| formula | space group | theory | volume per atom [Å3/atom] | observed |
|---|---|---|---|---|
| AlGa6Sc5 | Immm, no. 71 | DFT-r2SCAN | 18.2 | - |
| In2ScY2 | P4/mbm, no. 127 | DFT-r2SCAN | 27.4 | - |
| C24H12I4N2 | P-1 | r2SCAN+rVV10 | 13.1 | volume 14.60 Å³/atom (293 K, diffraction) |
| Zn3PdCa | Cmcm, no. 63 | DFT-r2SCAN | 18.3 | - |
| Zr6Zn23 | Fm-3m | DFT-r2SCAN | 15.5 | - |
| TcBr3Cl | Cc, no. 9 | r2SCAN+rVV10 | 27.9 | - |
| Ta6GaAl | R-3 | DFT-r2SCAN | 17.3 | - |
| Be4B6O12Se | I-43m, no. 217 | DFT-r2SCAN | 8.1 | - |
| Co2Y2Si2C | C2/m, no. 12 | DFT-r2SCAN | 15.3 | - |
| Nb2Pd2Pt | Immm | DFT-r2SCAN | 15.8 | - |
| Cr4Bi3YO12 | Pm, no. 6 | r2SCAN+U | 11.5 | - |
| senarmontite (Sb2O3) | - | r2SCAN+rVV10 | 17.1 | volume 17.34 Å³/atom (diffraction) |
| Mo4W2VNb2 | C2/m, no. 12 | DFT-r2SCAN | 15.9 | - |
| Co3Zr2 | Cmce, no. 64 | DFT-r2SCAN | 15.3 | - |
| Sn2MgLa | P4/mmm, no. 123 | DFT-r2SCAN | 27.0 | - |
| TaTi5N6 | C2/m, no. 12 | DFT-r2SCAN | 9.7 | - |